Computed values

InF2 [C2/c] / DFT (r2SCAN) / electronic permittivity: 3.28 / ionic permittivity: 11.9 / refractive index: 1.81 / birefringence: 0.073 / reflectance below the gap: 0.083 / electronic polarisability: 5.10 Å³ per formula unit
SrAu2O4 [I41/a] / DFT (r2SCAN) / electronic permittivity: 5.84 / ionic permittivity: 3.72 / refractive index: 2.42 / birefringence: 0.350 / reflectance below the gap: 0.172 / electronic polarisability: 14.5 Å³ per formula unit
Sc3InS6 [R3] / DFT (r2SCAN) / electronic permittivity: 7.56 / ionic permittivity: 13.2 / refractive index: 2.75 / birefringence: 0.011 / reflectance below the gap: 0.218 / electronic polarisability: 35.2 Å³ per formula unit
ScCu3O6 [Cmmm] / hybrid DFT (HSE06) / electronic permittivity: 9.73 / refractive index: 3.12 / birefringence: 0.088 / reflectance below the gap: 0.265 / electronic polarisability: 18.0 Å³ per formula unit
K2S2O7 [C2/c] / DFT (r2SCAN) / electronic permittivity: 2.26 / ionic permittivity: 3.49 / refractive index: 1.50 / birefringence: 0.040 / reflectance below the gap: 0.041 / electronic polarisability: 11.6 Å³ per formula unit
PrTa3O9 [P21/m] / hybrid DFT (HSE06) / electronic permittivity: 4.51 / refractive index: 2.12 / birefringence: 0.122 / reflectance below the gap: 0.129 / electronic polarisability: 21.8 Å³ per formula unit
Ba2Si3O8 [P2_1] / DFT (r2SCAN) / electronic permittivity: 2.68 / ionic permittivity: 5.65 / refractive index: 1.64 / birefringence: 0.025 / reflectance below the gap: 0.059 / electronic polarisability: 17.5 Å³ per formula unit; vs experiment: Ba2Si3O8 (P21/c): refractive index 1.645 (powder, at 589 nm, greatest principal value, immersion)
EuHCl [P4/nmm] / r²SCAN and HSE06 / electronic permittivity: 3.96 / ionic permittivity: 4.71 / refractive index: 1.99 / birefringence: 0.026 / reflectance below the gap: 0.110 / electronic polarisability: 6.61 Å³ per formula unit
AgCuAl2Se4 [I-42m] / hybrid DFT (HSE06) / electronic permittivity: 6.13 / refractive index: 2.48 / birefringence: 0.047 / reflectance below the gap: 0.180 / electronic polarisability: 27.8 Å³ per formula unit
WSb2O6 [P-1] / hybrid DFT (HSE06) / electronic permittivity: 5.06 / refractive index: 2.25 / birefringence: 0.205 / reflectance below the gap: 0.148 / electronic polarisability: 17.6 Å³ per formula unit; vs experiment: WSb2O6 (tungstibite, P21212): refractive index 2.58 (single crystal, at 589 nm, greatest principal value)
TaO2 [I4_1/a] / DFT (r2SCAN) / electronic permittivity: 10.6 / ionic permittivity: 15.4 / refractive index: 3.25 / birefringence: 0.056 / reflectance below the gap: 0.280 / electronic polarisability: 6.35 Å³ per formula unit
CdCu2SiTe2S2 [Fmm2] / DFT (r2SCAN) / electronic permittivity: 8.75 / ionic permittivity: 3.08 / refractive index: 2.96 / birefringence: 0.195 / reflectance below the gap: 0.245 / electronic polarisability: 32.1 Å³ per formula unit